Calculated properties

Q: What does MN12-SX give for Cd4SSe2Te (space group P-4m2)?
A: The theoretical E_g (direct) is 1.290 eV.

Task: estimate the DFT-PBEsol result for Sc2InGaN4 (space group P3m1) (+1.6% uniaxial strain along [0001]).
Answer: theoretical E_g (direct) 1.377 eV

Task: estimate the DFT-HSE06 result for GaAlPAs (space group R3m) (on the lattice of InAlPAs).
Answer: theoretical E_g (direct) 1.419 eV

Q: What does HSE06+D3(BJ) give for HfSe3 (space group P21/m) (+2.25% shear strain between [100] and [010])?
A: The theoretical E_g (direct) is 1.024 eV, the strain energy is 1.205 meV per atom and the shear stress τ is 0.753 GPa.

Task: estimate the DFT (LDA) result for In4GaAsP4 (space group Imm2).
Answer: theoretical E_g (direct) 0.372 eV

Q: What does DFT-HSE06 give for Al2GeSe (space group I-42d) (on the lattice of Al2GeS)?
A: The theoretical E_g (direct) is 1.882 eV.

Q: What does rVV10 give for Zr2PtS6 (space group P-3m1) (+1% uniaxial strain along [1-100])?
A: The theoretical E_g (direct) is 1.095 eV.

Q: What does CAM-B3LYP give for tetragonal YOF (space group P4/nmm) (+4.5% shear strain between [110] and [001])?
A: The theoretical E_g (direct) is 9.923 eV.
In the lab, unstrained YOF (R-3m) shows a band gap of 7.2 eV (powder).